Ta$_{2}$AlC MAX phase in P6$_{3}$/mmc, #194 by HSE (remark: without LO-TO splitting) -> highest zone-center phonon 691 cm⁻¹
tetragonal LiYF$_{4}$ by optB86b-vdW (remark: without LO-TO splitting) -> highest zone-center phonon 472 cm⁻¹; vs experiment: highest zone-centre phonon = 447 cm⁻¹ (Raman)
calomel (HgCl) by optB86b-vdW (remark: without LO-TO splitting) -> highest zone-center phonon 259 cm⁻¹; vs experiment: highest zone-centre phonon = 279 cm⁻¹ (Raman and infrared spectroscopy)
α-Mn$_{3}$O$_{4}$ by DFT-LDA (remark: without LO-TO splitting) -> highest zone-center phonon 630 cm⁻¹; vs experiment: highest zone-centre phonon = 660 cm⁻¹ (tetragonal spinel, single crystal, 300 K, Raman scattering)
SrFe$_{2}$As$_{2}$ in I4/mmm, #139 by PBE+U (remark: without LO-TO splitting) -> highest zone-center phonon 242 cm⁻¹; vs experiment: highest zone-centre phonon = 264 cm⁻¹ (tetragonal ThCr2Si2 type, 300 K, polarized Raman scattering)
wolframite-type MgWO4 in P2/c by HSEsol (remark: without LO-TO splitting) -> highest zone-center phonon 953 cm⁻¹; vs experiment: highest zone-centre phonon = 917 cm⁻¹ (Raman spectroscopy)
stibnite (Sb$_{2}$S$_{3}$) by HSEsol (remark: without LO-TO splitting) -> highest zone-center phonon 357 cm⁻¹
cubic SrF$_{2}$ by MS2 (remark: without LO-TO splitting) -> highest zone-center phonon 288 cm⁻¹; vs experiment: highest zone-centre phonon = 383 cm⁻¹ (fluorite, 300 K)
BiCu$_{3}$S$_{3}$ in P2$_{1}$2$_{1}$2$_{1}$, #19 by vdW-DF3-opt2 (remark: without LO-TO splitting) -> highest zone-center phonon 345 cm⁻¹; vs experiment: BiCu3S3 (P212121): highest zone-centre phonon = 331 cm⁻¹ (film, Raman)
NaCl-type KI by MS2 (remark: without LO-TO splitting) -> highest zone-center phonon 99 cm⁻¹; vs experiment: KI (Fm-3m): highest zone-centre phonon = 101 cm⁻¹ (film, far-infrared transmission)
ilmenite MgTiO$_{3}$ by revPBE (remark: without LO-TO splitting) -> highest zone-center phonon 680 cm⁻¹; vs experiment: highest zone-centre phonon = 714 cm⁻¹ (powder, 293 K, Raman spectroscopy)
α-Cr$_{2}$O$_{3}$ by GGA-PBEsol (remark: without LO-TO splitting) -> highest zone-center phonon 644 cm⁻¹
normal spinel ZnFe$_{2}$O$_{4}$ by HSE (remark: without LO-TO splitting) -> highest zone-center phonon 679 cm⁻¹; vs experiment: highest zone-centre phonon = 647 cm⁻¹ (spinel, 300 K, Raman spectroscopy)
zircon-type ScPO4 in I41/amd by revPBE+D3 (remark: without LO-TO splitting) -> highest zone-center phonon 1053 cm⁻¹
Si by vdW-DF-cx (remark: without LO-TO splitting) -> highest zone-center phonon 509 cm⁻¹; vs experiment: highest zone-centre phonon = 523 cm⁻¹ (298 K, Raman scattering)
312 MAX phase Ti$_{3}$GeC$_{2}$ by rVV10 (remark: without LO-TO splitting) -> highest zone-center phonon 643 cm⁻¹; vs experiment: highest zone-centre phonon = 664 cm⁻¹ (highest Raman-active mode, A1g, Raman spectroscopy)
alpha-CsCl by revPBE (remark: without LO-TO splitting) -> highest zone-center phonon 52 cm⁻¹; vs experiment: CsCl (Pm-3m): highest zone-centre phonon = 101 cm⁻¹ (film, far-infrared transmission)
trigonal Li$_{2}$ZrF$_{6}$ by rVV10 (remark: without LO-TO splitting) -> highest zone-center phonon 561 cm⁻¹
cubic SrTiO3 in Pm-3m by rev-vdW-DF2 (remark: without LO-TO splitting) -> highest zone-center phonon 529 cm⁻¹; vs experiment: highest zone-centre phonon = 544 cm⁻¹ (cubic perovskite, single crystal, 300 K, infrared ellipsometry)
ZnO by rev-vdW-DF2 (remark: without LO-TO splitting) -> highest zone-center phonon 522 cm⁻¹; vs experiment: highest zone-centre phonon = 551.7 cm⁻¹ (single crystal, 10 K, inelastic neutron scattering)
spinel ZnCo$_{2}$O$_{4}$ by DFT-LDA (remark: without LO-TO splitting) -> highest zone-center phonon 720 cm⁻¹; vs experiment: ZnCo2O4 (spinel, Fd-3m): highest zone-centre phonon = 686.31 cm⁻¹ (A1g, highest Raman mode, cation-disordered electrodeposited film, Raman spectroscopy)
Ti2AlC MAX phase in P63/mmc by BLYP (remark: without LO-TO splitting) -> highest zone-center phonon 602 cm⁻¹
ZrSnS3 in Pnma by BLYP (remark: it relaxed far from the starting structure; without LO-TO splitting) -> highest zone-center phonon 304 cm⁻¹; vs experiment: highest zone-centre phonon = 331.5 cm⁻¹ (single crystal, 5 K, Raman)
KNb$_{3}$O$_{8}$ in Cmcm, #63 by PBE+D3 (remark: without LO-TO splitting) -> highest zone-center phonon 971 cm⁻¹
orthorhombic TbMnO$_{3}$ by r2SCAN+D3 (remark: without LO-TO splitting) -> highest zone-center phonon 655 cm⁻¹; vs experiment: highest zone-centre phonon = 644.4 cm⁻¹ (orthorhombic perovskite, single crystal, 300 K, far-infrared reflectivity)
spinel ZnCr$_{2}$O$_{4}$ by vdW-DF-cx (remark: without LO-TO splitting) -> highest zone-center phonon 666 cm⁻¹; vs experiment: highest zone-centre phonon = 688 cm⁻¹ (cubic spinel, single crystal, 300 K, Raman scattering)
Cu$_{2}$CoSnS$_{4}$ in I$\bar{4}$2m, #121 by r2SCAN0 (remark: without LO-TO splitting) -> highest zone-center phonon 367 cm⁻¹
rock-salt MgS in Fm-3m by BLYP (remark: without LO-TO splitting) -> highest zone-center phonon 190 cm⁻¹; vs experiment: highest zone-centre phonon = 240 cm⁻¹ (infrared spectroscopy)
tetragonal Na$_{3}$SbS$_{4}$ in P$\bar{4}$2$_{1}$c, #114 by RPBE (remark: without LO-TO splitting) -> highest zone-center phonon 369 cm⁻¹
wolframite-type NiWO$_{4}$ by BEEF-vdW (remark: without LO-TO splitting) -> highest zone-center phonon 824 cm⁻¹; vs experiment: highest zone-centre phonon = 890 cm⁻¹ (wolframite, monoclinic P2/c, powder, Raman spectroscopy)
AlN by rev-vdW-DF2 (remark: without LO-TO splitting) -> highest zone-center phonon 715 cm⁻¹; vs experiment: AlN (F-43m): highest zone-centre phonon = 646 cm⁻¹ (film, infrared spectroscopic ellipsometry)
type-a KCuF$_{3}$ by r2SCAN, harmonic (remark: without LO-TO splitting) -> highest zone-center phonon 496 cm⁻¹